Computed values

DFT-PBEsol run on Fe3Au5 (space group Cmmm) finished: magnetic moment = 1.11 μB/atom
DFT-PBEsol run on ZrTaCoSi2 (space group I-4m2) finished: magnetic moment = 0.31 μB/atom
DFT-r2SCAN run on Ba2FeNbO6 (space group P4/mmm), space group Cm before optimization finished: magnetic moment = 0.48 μB/atom
DFT-PBEsol run on Pu4BiAs3 (space group Pm-3m) finished: magnetic moment = 2.49 μB/atom
r²SCAN+rVV10 run on MnOBr (space group Pmmn) finished: magnetic moment = 1.33 μB/atom
HSE06+D3(BJ) run on TiVHf2S8 (space group P-3m1) finished: magnetic moment = 0.08 μB/atom
DFT-r2SCAN run on HfFeIr2Co2Al2 (space group P-4m2) finished: magnetic moment = 0.75 μB/atom
DFT-r2SCAN run on ZrCo5NiGe6 (space group Cmm2), ε_biax = -2% in the (010) plane finished: magnetic moment = 0.06 μB/atom
DFT-r2SCAN run on Mn3Co4Ga (space group P4/mmm) finished: magnetic moment = 1.61 μB/atom
DFT (LDA) run on Co2PtMn (space group Pmmm) (remark: not the ground state; doubtful: the cells may be in different spin or electronic states, so their differences needn't come from the stated change) finished: magnetic moment = 0.14 μB/atom
TASK run on O (space group P4_2/mnm), pressure: 3 GPa finished: magnetic moment = 1.00 μB/atom
DFT-r2SCAN run on Fe5MnPd4 (space group Cmmm) finished: magnetic moment = 2.03 μB/atom
AM05 run on CoPt5 (space group C2/m), pressure: 16 GPa finished: magnetic moment = 0.53 μB/atom
HISS run on InFeGaF6 (space group C2), up-up-down-down antiferromagnetic order finished: magnetic moment = 0.00 μB/atom
DFT-r2SCAN run on CoPd2AuIn2 (space group P-4m2) finished: magnetic moment = 0.31 μB/atom
DFT-HSE06 run on Pt4Fe4Ga (space group I4/mmm) finished: magnetic moment = 1.55 μB/atom
DFT-r2SCAN run on Ta4RuFe3 (space group P4/mmm) finished: magnetic moment = 0.47 μB/atom
r²SCAN+rVV10 run on IrCo3 (space group Pm-3m), lattice parameters set to IrPd3 values finished: magnetic moment = 1.81 μB/atom
optB88-vdW run on Co3Ni5 (space group Pmm2) finished: magnetic moment = 0.98 μB/atom
TM run on Co3Pd5 (space group P4/mmm) finished: magnetic moment = 0.94 μB/atom
HSE12s run on Pu2SOH2 (space group P-4m2) finished: magnetic moment = 1.67 μB/atom
PBEsol+SOC run on CrRh2Te4 (space group C2/m) finished: magnetic moment = 0.45 μB/atom
HSE03 run on LiFeI4 (space group P2/m), ferromagnetic order finished: magnetic moment = 0.83 μB/atom
LDA (VWN) run on Mn5Pt (space group Cmmm), applied [001]–[100] shear of +3.38% finished: magnetic moment = 0.00 μB/atom
WC run on Li2MoF6 (space group P312), -1.5% (0001) biaxial strain, out-of-plane dimension fixed finished: magnetic moment = 0.22 μB/atom
DFT-PBEsol run on Sr2RuMnO6 (space group P4/mcc) finished: magnetic moment = 0.33 μB/atom
DFT-r2SCAN run on VFeCoSi (space group P4_222) finished: magnetic moment = 0.49 μB/atom [lab value: VFeCoSi (alloy, Fm-3m): saturation moment per atom 0.525 μB (film, 10 K, saturation magnetisation)]
WC run on Sr2MnTaO6 (space group Fm-3m) finished: magnetic moment = 0.40 μB/atom
DFT-PBEsol run on TiCo2Sn (space group P4/mmm), ε_biax = -1% in the (001) plane finished: magnetic moment = 0.35 μB/atom [lab value: unstrained TiCo2Sn (Fm-3m): saturation moment per atom 0.49 μB]
DFT-r2SCAN run on CrPt7 (space group I4/mmm), -3% uniaxial strain along [001] (remark: doubtful) finished: magnetic moment = 0.36 μB/atom
DFT-r2SCAN run on Co2CuIn2 (space group I4/mmm), ε_[100] = +2.4%, uniaxial finished: magnetic moment = 0.69 μB/atom
PBEsol+SOC run on FeCo2Rh (space group I-4m2) finished: magnetic moment = 1.49 μB/atom